| Crystal | Symmetry | Case | Theory | Remark | Result | lab value |
|---|---|---|---|---|---|---|
| orthorhombic BaF4Mg | Cmc2_1, No. 36 | - | HSEsol, Reuss's bound, as under hydrostatic pressure | - | bulk modulus 60 GPa | bulk modulus 60.65 GPa (orthorhombic, 293 K, adiabatic, Hill average of measured single-crystal constants, ultrasonic pulse) |
| HgIn2Se4 | I-4 | - | DFT-r2SCAN | - | energy of formation -0.60 eV/atom | - |
| zinc-blende BeTe | - | single point on the r2SCAN geometry | r2SCANh | - | theoretical least direct gap 4.58 eV | smallest direct gap 4.1 eV (298 K) |
| heazlewoodite (Ni3S2) | - | - | rVV10 | - | energy of formation -0.35 eV/atom | formation enthalpy -202.9 kJ/mol (298 K) |
| orthorhombic O21Pb4Se6V2 | Fdd2, No. 43 | - | PBE+D3 | D3 may have made this false | volume 15.5 Å³/atom | volume 15.07 Å³/atom (296 K, diffraction) |
| monoclinic Eu2O6S | C2/c, No. 15 | - | AM05 | - | theoretical band gap 0.00 eV | - |
| cubic F2Pb | Fm-3m, No. 225 | - | r2SCAN0 | - | highest phonon at Γ with LO-TO splitting 337 cm⁻¹; LO phonon at Γ 337 cm⁻¹ | zone-centre LO phonon 337 cm⁻¹ (β) |
| Nd3Ni13B2 | P6/mmm | - | revPBE+D3 | - | volume 12.8 Å³/atom | volume 13.14 Å³/atom (diffraction) |
| rock-salt OV | - | - | DFT-r2SCAN | - | energy of formation -2.23 eV/atom | formation enthalpy -431.8 kJ/mol, or -2.238 eV/atom (face-centred cubic, 298 K) |
| orthorhombic Ba2InSe5Y | Cmc2_1, No. 36 | - | revPBE | - | volume 31.9 Å³/atom | volume 29.37 Å³/atom (153 K, diffraction) |
| CaMgO4Si olivine | - | - | PBE0 | - | theoretical least direct gap 7.26 eV | - |
| chalcopyrite P2SiZn | - | - | DFT-PBE | of the electrons alone, at long wavelengths | refractive index 3.25; birefringence 0.0213 | refractive index 3.31 (at 600 nm, in the basal plane, 300 K), size of the birefringence 0.007 (at 2066 nm, 300 K) |
| rock-salt BrLi | Fm-3m, No. 225 | - | optB88-vdW | - | TO phonon at Γ 163 cm⁻¹ | zone-centre TO phonon 170.9 cm⁻¹ (300 K) |
| orthorhombic InNaO6Te2 | Pbca, No. 61 | - | vdW-DF2 | - | lattice constant a 8.545 Å; lattice constant b 14.147 Å; lattice constant c 10.889 Å | a = 8.265, b = 13.568, c = 10.673 Å (298 K, diffraction, on the paper's own axes) |
| orthorhombic EuGa2Se4 | Fddd, No. 70 | - | rev-vdW-DF2 | - | spin moment of Eu 6.81 μB | - |
| hambergite (BBe2HO4) | - | - | HSE06+D3 | - | energy of formation -2.46 eV/atom | - |
| cubic perovskite CaO3Ti | - | - | BEEF-vdW | - | energy of formation -3.12 eV/atom | CaO3Ti (Pnma): formation enthalpy -1660.6 kJ/mol (298 K) |
| CuSO4 | Pnma | - | vdW-DF2 | - | energy of formation -1.07 eV/atom | formation enthalpy -769.9 kJ/mol, or -1.33 eV/atom (orthorhombic, 298 K) |
| Cr2GaC | P63/mmc | - | r2SCAN0 | - | energy of formation 0.03 eV/atom | - |
| AlTi4N3 | P63/mmc | - | DFT-PBE | - | bulk modulus 198 GPa | bulk modulus 185 GPa (sound velocities) |
| VCo3 | P63/mmc | - | PBE+D3 | - | spin moment of V 0.00 μB; spin moment of Co 0.00 μB | - |
| AlB2-type B2Zr | - | - | LAK | - | volume 10.5 Å³/atom | volume 10.18 Å³/atom (diffraction) |
| orthorhombic Ba4O10Ru3 | Cmce, No. 64 | - | rev-vdW-DF2 | - | isotropic shear modulus 46.0 GPa; isotropic Young's modulus 121 GPa; isotropic Poisson's ratio 0.313; elastic constant C11 178 GPa; elastic constant C12 75.5 GPa; elastic constant C13 70.0 GPa | - |
| monoclinic GeIn2Li2S6 | Cc, No. 9 | - | SCAN | - | volume 22.8 Å³/atom | volume 22.29 Å³/atom (296 K, diffraction) |
| CsErZnTe3 | Cmcm | - | HSE06+D3 | - | lattice constant a 4.297 Å; lattice constant b 16.335 Å; lattice constant c 11.380 Å | a = 4.36, b = 16.706, c = 11.534 Å (153 K, diffraction, on the paper's own axes) |
| cubic Pd2SnZr | Fm-3m, No. 225 | - | r2SCAN+D4 | - | volume 17.8 Å³/atom | - |
| CdI2-type Br2Co | - | - | revPBE+D3 | D3 may have made this false | spin moment of Co 2.46 μB | ordered moment 2.8 μB (hexagonal, for Co, neutron diffraction) |
| cubic La3Se4 | I-43d, No. 220 | - | AM05 | - | volume 25.7 Å³/atom | volume 26.56 Å³/atom (diffraction) |
| tetragonal Cs5P5Se12 | P-4, No. 81 | at the r2SCAN+rVV10 geometry | r2SCANh | - | theoretical least direct gap 2.43 eV | optical gap 2.17 eV (approximate, absorption edge) |
| Cs2PdSe8 | I41/acd | - | revPBE+D3 | - | volume 32.2 Å³/atom | - |
| hexagonal ErSi2 | P6/mmm, No. 191 | - | r2SCAN+rVV10 | - | lattice constant a 4.047 Å; lattice constant c 3.876 Å | a = 3.78 Å (hexagonal) |
| AsCV2 MAX phase | - | - | AM05 | - | volume 11.5 Å³/atom | - |